DFT results

## triclinic ordered TiTa₀.₅Nb₀.₅O₄ (space group P1, triclinic)
r2SCAN+U results
computed band gap: 1.16 eV

## HfTaSi (space group P4/nmm)
DFT-r2SCAN results
computed band gap: 0.00 eV

## tetragonal AlAuZn₂Te₄ (space group I-42m, tetragonal)
DFT-HSE06 results
computed band gap: 1.67 eV

## monoclinic niobium oxydichloride (NbOCl₂) (space group C2, monoclinic)
G0W0 with spin-orbit coupling results
computed band gap: 2.30 eV

## orthorhombic SnAg₃Ge₃SiP₆ (space group I222, orthorhombic)
DFT-HSE06 results
computed band gap: 0.97 eV

## tetragonal Be₂Si₃CN₄ (space group P-4m2, tetragonal)
DFT-HSE06 results
computed band gap: 3.12 eV

## YMg4Al7C8 (space group P1)
r2SCANh results
computed band gap: 2.12 eV

## orthorhombic Al₂MgSiN₄ (space group Pmn2₁, orthorhombic)
DD-r2SCANH results
computed band gap: 6.72 eV

## delafossite copper tantalum nitride (space group R-3m, rhombohedral)
r2SCANh results
computed band gap: 1.42 eV
observed: optical gap = 1.5 eV (powder, diffuse reflectance)

## rhombohedral Al₁₅HoCa₄ (space group R-3m, rhombohedral)
DFT-r2SCAN results
remark: 4f levels left out
computed band gap: 0.00 eV

## LaCd2ZnP3 (space group P63/mmc)
DFT-HSE06 results
computed band gap: 1.27 eV

## orthorhombic SrGe₂O₅ (space group Pnma, orthorhombic)
DFT-HSE06 results
computed band gap: 4.56 eV

## tetragonal ordered Hf₀.₅Ti₀.₅O₂ (space group I4₁/a, tetragonal)
DFT-HSE06 results
computed band gap: 4.97 eV
observed: Hf0.5Ti0.5O2 (orthorhombic, Pbcn): optical gap = 3.42 eV (film, annealed, indirect allowed transition, XPS Hf:Ti 0.38:0.62, optical absorption)

## NdZrCrB6 (space group Pbam)
DFT-HSE06 results
remark: 4f levels left out
computed band gap: 0.00 eV

## Ruddlesden-Popper Mn₂Sr₃O₇
DFT-HSE06 results
computed band gap: 2.22 eV

## tetragonal arsenic(II) sulfide (As₄S₄) (space group I-42m, tetragonal)
DD-r2SCANH with spin-orbit coupling results
computed band gap: 2.66 eV
observed: As4S4 (realgar, P21/c): band gap = 2.5 eV

## monoclinic VAlCa₂O₆ (space group P2₁/c, monoclinic)
DFT-HSE06 results
computed band gap: 3.01 eV

## orthorhombic ordered Cd₀.₂₅Zn₀.₇₅CN₂ (space group C222, orthorhombic)
r2SCAN+rVV10 results
computed band gap: 2.75 eV

## MgGa2SiN4 (space group R-3)
DFT-r2SCAN results
computed band gap: 2.74 eV

## triclinic RuN₃F₂ (space group P-1, triclinic)
DD-r2SCANH with spin-orbit coupling results
computed band gap: 5.49 eV

## monoclinic TeSe₄ (space group Cc, monoclinic)
r2SCAN+D4 results
computed band gap: 0.84 eV
observed: Te0.2Se0.8 (alloy, P3121): band gap = 1.53 eV (film, transmittance and reflectance)

## rhombohedral K₃SnB₁₂Br₁₅ (space group R3, rhombohedral)
DFT-HSE06 results
computed band gap: 3.33 eV

## ZnGeClF3 (space group P213)
DFT-HSE06 results
computed band gap: 5.53 eV

## orthorhombic La₂LiO₃ (space group Immm, orthorhombic)
DFT-r2SCAN results
computed band gap: 0.00 eV

## rhombohedral ordered NaSn₀.₅Ge₀.₅I₁.₅Br₁.₅ (space group R3, rhombohedral)
DD-r2SCANH with spin-orbit coupling results
computed band gap: 3.00 eV

## orthorhombic GaAu (space group Pnma, orthorhombic)
r2SCAN+rVV10 results
computed band gap: 0.00 eV
observed: band gap = 0 eV (B31, a metal, no gap)

## CdSbAs (space group I212121)
r2SCANh results
computed band gap: 0.63 eV

## Ti3Ta4W12Ru4Os4Sn3 (space group Amm2)
DFT-r2SCAN results
computed band gap: 0.00 eV

## orthorhombic Hg₂AgPO₄ (space group Pbam, orthorhombic)
DFT-r2SCAN results
computed band gap: 1.64 eV

## trigonal Sn₂PbO₆ (space group P321, trigonal)
DFT-r2SCAN results
computed band gap: 0.58 eV

## triclinic Bi₈SiF₆ (space group P1, triclinic)
HSEsol results
computed band gap: 0.70 eV

## 2H-molybdenum diselenide (space group P6₃/mmc, hexagonal)
DD-RSH-CAM with spin-orbit coupling results
computed band gap: 1.37 eV
observed: band gap = 1.1 eV (2H, indirect, bulk)